First-principles data

HSE06@PBE run on stishovite (SiO2) (P42/mnm), (110)-oriented surface, 12.0 Å thick film finished: calculated band gap = 5.91 eV [expt.: bulk SiO2 (P42/mnm): optical gap 8.75 eV (single crystal, 290 K, optical absorption threshold)]
PBE0@PBE run on (0001) corundum-type In2O3 surface, 4.9 Å thick film finished: calculated band gap = 3.27 eV [expt.: bulk In2O3 (corundum (α), R-3c): optical gap 3.7 eV]
rev-vdW-DF2 run on In2AsBi (P4mm), two-dimensional (2D) nanosheet, 2 layers thick finished: calculated band gap = 0.00 eV
PBE run on (010) Nb2WCN2 surface (Amm2), 8.9 Å thick film finished: calculated band gap = 0.00 eV
PBE+D3(BJ) run on Hf2TiS6 (C2/m) finished: calculated band gap = 0.30 eV
HSE06 run on Li2HOI (Pnma) finished: calculated band gap = 5.40 eV
SCAN run on LiVO3 (C2/c) finished: calculated band gap = 2.77 eV
WC run on Ga3Al3As3Sb2P (P31m) finished: calculated band gap = 0.89 eV
r2SCAN run on (110) zinc-blende GaP surface, 7.7 Å thick film finished: calculated band gap = 1.49 eV [expt.: GaP (F-43m): band gap 2.24 eV (p-type)]
LDA run on OsCoSb4 (osmium cobalt antimonide) (P2/m), (110)-oriented surface, 11.3 Å thick film finished: calculated band gap = 0.00 eV
LDA run on Ag2InSn intermetallic, film with its surfaces parallel to the (010) planes, ca. 10 Å thick, in the ordered crystal's own setting finished: calculated band gap = 0.00 eV
PBE0@PBE run on (100) BPS4 surface (I-4), 13.2 Å thick film finished: calculated band gap = 3.86 eV [expt.: bulk BPS4 (alloy, Ibam): band gap 3.3 eV (UV-vis-NIR spectroscopy)]
HSE06 run on (111) Si-I surface, H-capped slab of thickness 9.4 Å finished: calculated band gap = 1.77 eV [expt.: bulk Si (diamond structure, Fd-3m): band gap 1.1 eV (0 K)]
HSE06@PBE run on LiYS2 (lithium yttrium sulfide) (R-3m), (11-20)-oriented surface, 7.7 Å thick film finished: calculated band gap = 3.32 eV
HSE06@PBE run on (100) ZnSiO3 surface (C2/m), 5.9 Å thick film finished: calculated band gap = 4.90 eV
PBE run on YNbO4 (yttrium niobium oxide) (P2/c), (001)-oriented surface, 10.6 Å thick film finished: calculated band gap = 3.45 eV [expt.: YNbO4 (C2/c): optical gap 4.4 eV (at an unstated temperature, from Tauc plots of transmittance, on a single crystal)]